Simulation summary

TaZr3Co4 (space group Pmmm) by MACE-MPA-0 (machine-learned potential) (remark: without LO-TO splitting) → highest optical phonon frequency at Γ 177 1/cm
Fe5Pd (space group P-3m1) by HSE06 → calculated band gap 0.0 eV
Li₂CuCl₃ (lithium copper chloride) (space group I4/mmm, #139) by PBEsol → elastic constant C13 34.76 GPa, elastic constant C33 70.07 GPa, elastic constant C44 21.14 GPa, ν (Hill average) 0.313, longitudinal wave speed c_L in a polycrystal 4.754 km s⁻¹, speed of sound (shear waves, polycrystal) 2.478 km s⁻¹
intermetallic Hf₂Ti₂IrCu (space group P4/mmm, #123), biaxially strained by -3.6% in the (001) plane by r2SCAN → calculated band gap 0.0 eV
WTaSi₂C₄ (space group P3m1, #156) by PET-OMAD-S (machine-learned potential) (remark: without LO-TO splitting) → highest optical phonon frequency at Γ 782 1/cm
InGa₃Al₃As₇ (indium gallium aluminum arsenide) (space group R3m, #160), biaxially strained by -2.25% in the (0001) plane by HSE06 → calculated direct band gap 1.266 eV, hole conductivity effective mass (directional harmonic mean) 0.263 m₀, elastic strain energy 12.52 meV atom⁻¹, half-trace of the in-plane stress tensor (compression negative) -3.890 GPa
Lu₂Sr₃O₅Te (space group P4/mmm, #123) by PBEsol → hole conductivity effective mass (directional harmonic mean) 0.678 m₀
Al₅P₄Sb (space group R3m, #160), uniaxial strain ε = +0.75% along [0001] by PBEsol → mean atomic volume 22 Å³/atom
intermetallic RePd₂Co (space group I4/mmm, #139) by PET-OMat-S (machine-learned potential) → elastic constant C44 137.8 GPa, ν (Hill average) 0.301, longitudinal wave speed c_L in a polycrystal 5.101 km s⁻¹, speed of sound (shear waves, polycrystal) 2.719 km s⁻¹, Debye temperature derived from elastic moduli 376.7 K
Fe₃C₂ (iron carbide) (space group Cmcm, #63) by SevenNet-0 (machine-learned potential) → formation energy per atom 0.1 eV atom⁻¹
intermetallic Ta₃Ru (space group P4/mmm, #123) by PBEsol → density of states within about 0.2 eV of the Fermi energy 0.440 states/eV per atom, Fermi velocity averaged over the Fermi surface 5.531 10⁵ m/s
Hg₄STe₃ (space group P4̄3m, #215), biaxially strained by +0.75% in the (001) plane by r2SCAN → elastic strain energy 0.316 meV atom⁻¹, half-trace of the in-plane stress tensor (compression negative) 0.239 GPa
intermetallic MoAg₄ (space group I4/mmm, #139) by HSE06 → formation energy per atom 0.3 eV atom⁻¹
Sc₂NiAlO₆ (scandium nickel aluminum oxide) (space group R3, #146) by HSE12s → maximum local spin moment 1.413 μ_B
Mg₂BaSi₂O₇ (space group C2/c, #15), biaxially strained by +4.5% in the (001) plane by r2SCAN → a-axis lattice constant 7.570 Å, b-axis lattice constant 13.26 Å, cell parameter along the c axis 13.36 Å, crystallographic density D_x 3.509 g/cm3, mean NN distance 1.767 Å, shortest center-to-vertex distance in the Mg coordination polyhedron 1.957 Å; vs lab value: Mg2BaSi2O7 (C2/c): a = 7.241, b = 12.71, c = 13.75 Å (295 K, powder XRD, on the paper's own axes)
intermetallic PdAgZnTl (space group F4̄3m, #216) by r2SCAN → density of states within about 0.2 eV of the Fermi energy 0.341 states/eV per atom, Fermi velocity averaged over the Fermi surface 9.872 10⁵ m/s, VRH shear modulus G 4.53 GPa, Hill-averaged Young's modulus 13.40 GPa, elastic constant C11 100.2 GPa, elastic constant C12 98.50 GPa